Calculated properties

AgCuTl2S4 (I-42m, #121) / TPSSh / calculated band gap 0.17 eV
CaMgZnAl (F-43m, #216), 4.5 GPa / r2SCAN meta-GGA / calculated band gap 0.00 eV
CsScC2S6 (R-3, #148), at the lattice parameters of CsAlC2S6 / HSE12s / calculated band gap 2.04 eV
Ir5CuAl4 (P4/mmm, #123) / HSE06 hybrid DFT / calculated band gap 0.00 eV
CuMnAs (P4/nmm), -2% biaxial strain in the (001) plane / HSE06 hybrid DFT (remark: not the ground state; doubtful: it relaxed to a cell whose proportions differ from the given one's by over 8%) / calculated band gap 0.00 eV
BeZn2SeS2 (P3m1, #156) / DSH / calculated band gap 3.66 eV
ZnGaSnSb3 (Imm2, #44) / r2SCAN meta-GGA / calculated band gap 0.00 eV
CdGa2O4 (P-42m), -1.2% biaxial strain in the (001) plane / r²SCAN0 / calculated band gap 4.18 eV; vs measured: unstrained CdGa2O4 (Fd-3m): band gap = 3.5 eV (powder, diffuse reflectance)